Computed values

| Formula | Symmetry | System | measured | Functional | Remark | Result |
|---|---|---|---|---|---|---|
| BaZrO3 | I4/mcm | Br substituting for O (6-fold site), 1 in 24 | undoped BaZrO3 (cubic perovskite, Pm-3m): band gap = 4.8 eV (powder, UV-visible spectroscopy) | BLYP | - | calculated widest gap near the Fermi level 3.110 eV; calculated gap between filled and empty levels 0.000 eV |
| tetragonal double perovskite Sr2ZnWO6 | - | - | Sr2ZnWO6 (Fm-3m): volume = 12.59 Å³/atom (diffraction) | r2SCAN+D3(BJ)-ATM | - | volume 12.4 Å³ per atom |
| Fe2P2O7 | C2/m | - | - | GW (G₀W₀@r2SCAN) | doubtful: the run may have ended in a false, metastable or unconverged electronic or spin state | calculated band gap 2.28 eV |
| cesium mercury gallium selenide CsHg2GaSe4 | I222 | (001) surface, 13.7 Å thick film | - | r2SCAN+SOC | - | electron affinity 3.84 eV |
| intermetallic Mg3RhAg2 | P4/mmm | - | - | WC | - | density of states within about 0.2 eV of the Fermi level 0.297 states/eV per atom |
| Sc3Te2S2 (110) | C2/m | 10.7 Å thick film | - | r²SCAN | - | density of states within about 0.2 eV of the Fermi level 0.266 states/eV per atom |
| KCdCO3F | P-6c2 | neutral fluorine vacancy, 42-site supercell | - | r²SCAN | - | net spin moment of the cell 1 μB; largest spin moment on one atom 0.058 μB |
| ordered Zr2Al0.5In0.5 | Amm2 | - | - | GGA-PBEsol | - | volume 20.8 Å³ per atom |
| nickel vanadium selenide NiV2Se4 | P-1 | - | - | PBEsol+DMFT | - | largest lasting moment of a d shell in the paramagnet 0.712 μB; largest instantaneous moment of a d shell 1.985 μB; mass enhancement of the quasiparticles 1.786 |
| lanthanum nickel germanide LaNiGe | P4/nmm | neutral germanium vacancy, pure-element reservoirs, 24-atom supercell | - | vdW-DF-C09 | doubtful: it includes the strain energy of another functional's geometry | formation energy 3.18 eV |
| barium tin sulfide BaSnS3 | Pnma | - | - | DFT-LDA | - | calculated smallest direct gap 0.992 eV |
| silver selenide Ag5Se4 | I4/m | copper replacing silver (6-fold site), 1-in-15 replacement | - | PET-OMat-S (machine-learned potential) | - | substitution energy -0.09 eV |
| SrCoGe2O6 | C2/c | - | - | r2SCAN+rVV10 | - | net magnetic moment 0.30 μB per atom |
| niobium rhodium sulfide Nb2RhS6 | - | neutral sulfur vacancy (site 1 of 3) in a sheet, 45-site supercell | - | r²SCAN | - | height between the outermost atoms 3.776 Å; mean outward shift of the defect site's first shell of neighbours 0.140 Å; largest shift of a host atom 0.304 Å |
| intermetallic MgFeIr2 | Fm-3m | - | - | SevenNet-0 (machine-learned potential) | without LO-TO splitting | highest zone-center phonon frequency 358 cm⁻¹ |
| ordered Pt2Ge0.2Si0.8 | C2/m | - | - | GGA-PBEsol | - | volume 15.5 Å³ per atom |
| Pb4SnSe5 | C2/m | (100) surface, 18.6 Å film | - | HSE12 | - | electron affinity 3.73 eV |
| GaAlP2 | R-3m | (11-20) surface, 3.8 Å film | - | r2SCAN+rVV10 | - | electron affinity 4.45 eV |
| titanium molybdenum silicide TiMoSi4 | C2/m | (001) surface, 7.1 Å thick film | - | HSE | - | work function 4.34 eV |
| titanium tungsten boride TiWB2 | Amm2 | (110) surface, 5.5 Å thick film | - | GGA-PBEsol | - | work function 4.46 eV |
| ordered CaCuAs0.5Sb0.5 | P-6m2 | - | - | GGA-PBEsol | - | lowest optical phonon at the zone centre (negative if imaginary) 50.67 cm⁻¹ |
| Sc3Ni2In4 | P-6 | neutral Ni vacancy (9-fold site), 27-atom cell | - | BEEF-vdW | - | density of states within about 0.4 eV of the Fermi level 0.538 states/eV per atom |
| strontium lanthanum silicide SrLaSi3 | Cmcm | neutral native silicon interstitial, pure-element reservoirs, 30-atom supercell | - | r2SCAN+SOC | doubtful: it includes the strain energy of another functional's geometry | formation energy 2.58 eV |
| intermetallic Ta5W4Pd (101) | P4/mmm | 12.7 Å thick film | - | HSE | - | density of states within about 0.2 eV of the Fermi level 0.591 states/eV per atom |